DFT results

PBE predicts that B4Mo3Ta2 (space group P-6m2) has a magnetic moment of 0.00 μB per atom.
r²SCAN+U+rVV10 gives Na2AgFeCl6 (space group P21/c) a magnetic moment of 0.00 μB per atom.
r²SCAN gives NaTlF2 (space group R-3m) a magnetic moment of 0.00 μB per atom.
r²SCAN gives BeO5V4 (space group Cm) a volume of 9.5 Å³ per atom.
rev-vdW-DF2 predicts that TaTe2 (space group R3m) has a density of 9.02 g/cm³, an energy above competing phases of 38 meV/atom and a states at Fermi level of 1.05 per eV per atom. Experiment gives TaTe2 (monoclinic, C2/m) a density of 9.16 g/cm³.
r²SCAN gives Cs2CuF6Pb (space group I4/mmm) a largest atomic moment of 0.75 μB, a magnetisation of 0.00 T and a lead of parallel spins over the best other order of -7.6 meV per magnetic atom.
r²SCAN+rVV10 gives Ac2Ba2RaSb2Se3 (space group R3m) a formation energy of -1.96 eV per atom.
HSE06 predicts that SmHoIn2O6 (space group Amm2) (remark: 4f levels left out) has a theoretical least direct gap of 4.32 eV.
r²SCAN predicts that Ca9K (space group P4/mmm) has a magnetic moment of 0.00 μB per atom.
r²SCAN+U gives beta-FeMoO4 (space group C2/m) a theoretical band gap of 1.62 eV.
PBE predicts that Br6Cs3Lu (space group P21/c) has a density of 3.87 g/cm³ and a cohesive energy of 3.33 eV/atom.
r²SCAN+rVV10 gives BiO2Tl (space group I-4) a theoretical band gap of 2.04 eV.
r²SCAN gives Mn2N3Nb (space group Cmc21) a magnetic moment of 0.00 μB per atom.
PBE gives Ba4O10Zr3 (space group I4/mmm) (no spin) a formation energy of -3.20 eV per atom.
PBE predicts that CrFe4Si2Ti (space group I41/amd) has a density of 7.02 g/cm³, an energy above competing phases of 27 meV/atom and a cohesive energy of 5.25 eV/atom.
r²SCAN+U fit to orders gives CCs3NiO5 (space group P-1) (transition: Curie) a Curie-Weiss temperature by the fit to orders of 14 K.
r²SCAN+U gives Cd2CoFeO6 (space group P21/c) a theoretical band gap of 0.07 eV.
r²SCAN predicts that IrNa2Si3 (space group P63/mmc) has a formation energy of -0.30 eV per atom.
PBE predicts that chalcopyrite BeSiAs2 (space group I-42d) has a volume of 19.3 Å³ per atom.
r²SCAN+U+rVV10 gives rock-salt FK a volume of 18.4 Å³ per atom. In the lab, it shows a volume of 19.11 Å³/atom (diffraction).
r²SCAN+rVV10 predicts that F4Sn (space group P4/mbm) has a formation energy of -2.58 eV per atom. Experimentally, F4Sn (I4/mmm) has a formation enthalpy of -1188 kJ/mol, or -2.463 eV/atom (298.15 K).
HSE06 gives CaKSb (space group F-43m) a theoretical least direct gap of 2.26 eV.
r²SCAN predicts that CdP7Rb (space group P-3) has a volume of 28.3 Å³ per atom.
PBE gives BTa (space group Pnma) a density of 14.00 g/cm³, an energy above competing phases of -60 meV/atom, a cohesive energy of 8.01 eV/atom and a states at Fermi level of 0.20 per eV per atom. In experiments on BTa (CrB type, Cmcm), the density is 14.29 g/cm³ (X-ray).
a learned potential, on a structure that the potential relaxed and DFT didn't predicts that CuLiNd2 (space group Fm-3m) has a volume by a learned potential, on a structure that it relaxed and DFT didn't of 23.59 Å³ per atom, a formation energy by a learned potential, on a structure that it relaxed and DFT didn't of 0.054 eV per atom and an energy above rivals by a learned potential, on a structure that it relaxed and DFT didn't of 132 meV per atom.
r²SCAN gives Be2SiON2 (space group P63mc) a formation energy of -1.90 eV per atom.
r²SCAN+U, at the excited state's structure predicts that Ca2Lu2O5 (space group R-3m) has a depth of Eu²⁺'s 5d level below the conduction band of 0.69 eV.
r²SCAN predicts that MgTiGa6 (space group Fm-3m) has a magnetic moment of 0.00 μB per atom.
r²SCAN gives Ca2H4SrTe (space group P4mm) a theoretical band gap of 1.11 eV.
PBE predicts that Cu2K2Se4Ti (space group Cm) has a volume of 26.8 Å³ per atom.
PBE gives YbAu2 (space group I4/mmm) a volume of 21.5 Å³ per atom. Experimentally, YbAu2 (I4/mmm) has a volume of 19.54 Å³/atom (diffraction).
r²SCANh predicts that MgS (space group P42/mnm) has a theoretical least direct gap of 4.66 eV, a density of 1.98 g/cm³ and an energy above competing phases of 52 meV/atom. Experimentally, MgS (cubic, Fm-3m) has a density of 2.68 g/cm³ (theoretical density).